DFT results

- MgZn3O4 (P3m1): PBEsol unit-cell parameter a 3.251 Å, c 10.36 Å
- alpha-quartz silicon(IV) oxide (P3221), substitutional N on the O site (N_O), 1 in 18: PBEsol+D3(BJ) (remark: doubtful: it includes the strain energy of another functional's geometry) substitution energy 5.21 eV
- GeSb2Se4 (R-3m), (11-20) surface, 5.7 Å film: r2SCAN (remark: doubtful: the cell's symmetry or starting geometry may have kept it from a lower structure) density of states within about 0.2 eV of the Fermi energy 0.447 states/eV per atom
- MgCd2Te3 (Imm2): PBEsol unit-cell parameter a 4.592 Å, b 13.73 Å, c 6.458 Å, crystal density 5.154 g/cc, average nearest-neighbor distance 2.794 Å, minimum distance between any two atoms 2.784 Å
- TiMoPt2Ni2(010) surface (Cm), 6.8 Å film: PBEsol density of states within about 0.2 eV of the Fermi energy 1.080 states/eV per atom
- LiTi3S6 (P-3m1), Zr substituting for Ti (site 2 of 2), 1 in 9: PBE+D3(BJ) substitution energy -0.43 eV
- YSc2InN4 (C2/m): PET-MAD-S 1.6+D3(BJ) (machine-learned potential) bulk modulus B0 179 GPa
- Na3YCl6 (R-3), (11-20) surface, 14.1 Å film: r2SCAN VBM depth below vacuum 7.34 eV
- hcp aluminium(10-10) surface (P63/mmc), 19.7 Å film: MS2 calculated energy gap 0.00 eV; vs lab value: bulk Al (Fm-3m): band gap = 0 eV (a metal, no gap)
- GeSi2C2Sn(100) surface (Imm2), 9.3 Å film: PBEsol average nearest-neighbor distance 2.009 Å, distance between the top and bottom atomic planes of the slab 8.127 Å, minimum distance between any two atoms 1.763 Å
- Ta3TiGe2Si6 (C2): PBE average volume per atom 15.0 Å³ per atom
- rhombohedral antimony(III) selenide (R-3m): PBE+D3(BJ) unit-cell parameter a 4.019 Å, c 28.02 Å, crystal density 6.106 g/cc, average nearest-neighbor distance 2.833 Å, average layer-to-layer distance 9.339 Å; vs lab value: Sb2Se3 (Pnma): density = 5.81 g/cm³ (300 K); Sb2Se3 (R-3m): a = 4.02 Å (film, 15 nm, RHEED)